GaAgSSe (space group P-6m2, No. 187) by PBE+D3(BJ) -> density 5.073 g/cm³, mean distance to the nearest neighbour 2.413 Å, lattice constant a 3.897 Å, lattice constant c 14.37 Å, mean distance from the Ag site to its 4 nearest neighbours 2.474 Å
Ti3SiO8 (space group Cmmm, No. 65) by PBE -> density 4.149 g/cm³, mean distance to the nearest neighbour 1.874 Å, lattice constant a 6.408 Å, lattice constant b 6.428 Å, lattice constant c 5.823 Å, mean distance from the Ti site to its 6 nearest neighbours 1.970 Å
Cs2AgSbCl6 double perovskite (space group Fm-3m), -1.5% biaxial strain in the (001) plane by PBEsol -> density 4.055 g/cm³, mean distance to the nearest neighbour 2.819 Å, shortest distance from Cl to its first shell of neighbours 2.584 Å, longest distance from Cl to its first shell of neighbours 2.711 Å, strain normal to the (001) plane 1.341 %
Cd3MgSn2O8 (space group Pm) by PBEsol -> density 7.032 g/cm³, mean distance to the nearest neighbour 2.118 Å, lattice constant a 5.489 Å, lattice constant b 3.172 Å, lattice constant c 9.860 Å, β of the conventional cell 90.08 °
Rb3NbS4 (space group I-42m) by PBE -> density 2.402 g/cm³, mean distance to the nearest neighbour 2.669 Å, lattice constant a 7.081 Å, lattice constant c 13.17 Å, mean distance from the S site to its first shell of neighbours 2.291 Å
Sn3Y (space group Fm-3m, No. 225) by PBEsol -> density 6.935 g/cm³, mean distance to the nearest neighbour 3.259 Å, lattice constant a 7.526 Å, mean distance from the Sn site to its 8 nearest neighbours 3.259 Å
Ge2SiC (space group R3m), at 8 GPa by PBE -> density 5.251 g/cm³, mean distance to the nearest neighbour 2.055 Å, shortest distance from Ge to its first shell of neighbours 2.087 Å, longest distance from Ge to its first shell of neighbours 2.947 Å, change in volume -9.893 %
CsCl-type GdAg by LDA -> density 9.713 g/cm³, mean distance to the nearest neighbour 3.088 Å, lattice constant a 3.565 Å, mean distance from the Gd site to its 8 nearest neighbours 3.088 Å; vs experimental value: a = 3.649 Å (CsCl type, 298 K)
BiAgO2 (space group P4mm, No. 99) by PBE+D3(BJ) -> density 9.562 g/cm³, mean distance to the nearest neighbour 2.290 Å, lattice constant a 4.073 Å, lattice constant c 3.652 Å, mean distance from the Bi site to its 4 nearest neighbours 2.271 Å
IrLaCa2O6 (space group R-3, No. 148) by PBE -> density 5.839 g/cm³, mean distance to the nearest neighbour 2.110 Å, lattice constant a 5.968 Å, lattice constant c 14.03 Å, mean distance from the Ca site to its 12 nearest neighbours 2.928 Å
Mo2Ti2SeTe7 (space group P3m1, No. 156) by rev-vdW-DF2 -> density 6.848 g/cm³, mean distance to the nearest neighbour 2.720 Å, lattice constant a 3.596 Å, lattice constant c 27.28 Å, mean distance from the Ti site to its 6 nearest neighbours 2.720 Å
LaCu3S3 (space group R-3) by PBEsol -> density 5.574 g/cm³, mean distance to the nearest neighbour 2.389 Å, lattice constant a 6.672 Å, lattice constant c 19.74 Å, mean distance from the La site to its 6 nearest neighbours 2.849 Å
Pt2HfCo2 (space group I4/mmm, No. 139) by PBEsol -> density 15.02 g/cm³, mean distance to the nearest neighbour 2.544 Å, lattice constant a 3.422 Å, lattice constant c 12.97 Å, mean distance from the Pt site to its 5 nearest neighbours 2.582 Å
ZnSn2Te3 (space group P-3m1, No. 164) by PBE -> density 6.381 g/cm³, mean distance to the nearest neighbour 3.063 Å, lattice constant a 4.383 Å, lattice constant c 10.72 Å, mean distance from the Sn site to its 6 nearest neighbours 3.172 Å
SnGeTe2 (space group Pmn21) by rev-vdW-DF2 -> density 6.181 g/cm³, mean distance to the nearest neighbour 2.886 Å, lattice constant a 4.317 Å, lattice constant b 11.96 Å, lattice constant c 4.648 Å, mean distance from the Te site to its 3 nearest neighbours 2.915 Å
Co2LaGe2 (space group I4/mmm, No. 139) by PBE -> density 7.733 g/cm³, mean distance to the nearest neighbour 2.528 Å, lattice constant a 4.067 Å, lattice constant c 10.44 Å, mean distance from the Ge site to its 4 nearest neighbours 2.359 Å; vs experimental value: a = 4.11, c = 10.26 Å (powder X-ray diffraction)